Computed values

compound	symmetry	case	method	remark	atomic volume [Å³ per atom]	expt.
OV₆	P3̄1m	-	GGA-PBEsol	-	12.1	-
ZrTi5Sn2O	Cm	-	GGA-PBEsol	-	16.3	-
Ba3Au2Zn2P4	P-3m1	-	MACE-MPA-0 (machine-learned potential)	-	24.6	-
Cu₂Pd₄SiY	R3̄m	-0.75% equibiaxial strain in (0001)	r2SCAN meta-GGA	-	15.1	-
SrCu2O2	I41/amd	+1% biaxial strain in the (110) plane	rigid-ion Morse (force field)	doubtful: it relaxed to a cell whose proportions differ from the given one's by over 8%	13.8	-
GaNiSe₂	P4̄m2	-	mBEEF	-	21.0	-
ordered Sb₀.₅P₀.₅As₂Al₂	Imm2	at 8 gigapascals	r2SCAN meta-GGA	-	22.0	-
YGa3	Pm-3m	-	PET-MAD-S 1.6 (machine-learned potential)	-	19.3	-
BTaW	P4/mbm	-	r2SCAN meta-GGA	-	12.9	-
Bi₃Pd₈SbSr₄	Fmm2	-1.5% equibiaxial strain in (010)	HSE06 hybrid DFT	-	24.2	-
GaNi₃	I4/mmm	-0.75% uniaxial strain parallel to [110]	SOGGA11	-	12.3	-
In₃Sc₄Se	Cmmm	-	r2SCAN meta-GGA	-	23.9	-
SSn	P2₁/m	-1% equibiaxial strain in (001)	rev-vdW-DF2	-	23.9	unstrained SSn (Pnma): volume = 24.31 Å³/atom (diffraction)
CSe2	Cmce	at 2 GPa	PET-MAD-S 1.6+D3(BJ) (machine-learned potential)	-	24.0	-
ZrTiMn2Co2	Imm2	-	MACE-MPA-0 (machine-learned potential)	-	13.4	-
CdCo₂GaIr₂Ti₂	P4̄m2	-	GGA-PBEsol	-	13.7	-
PtSbS	P213	at 2 GPa	r2SCAN meta-GGA	-	19.9	-
GeIrMoRe	F4̄3m	-	OFR2	-	14.7	-
Na₂Se	P6₃/mmc	-	r2SCAN meta-GGA	-	22.5	Na2Se (Fm-3m): volume = 26.31 Å³/atom (diffraction)
AgMg₄Pt₂	R3̄m	-	r2SCAN meta-GGA	-	17.9	-
Mg₂Sb₂Zn	P3m1	-	HSE06 hybrid DFT	-	24.7	-
CHN5O3	Cc	-	DFT-LDA	-	10.2	volume = 11.22 Å³/atom (173 K, diffraction)
B₂Ce₃N₃Ni₂	I4/mmm	-0.5% equibiaxial strain in (001)	GGA-PBEsol	-	12.4	unstrained B2Ce3N3Ni2 (I4/mmm): volume = 13.01 Å³/atom (diffraction)
MoNbSe₄	P3̄m1	-	rev-vdW-DF2	-	21.2	-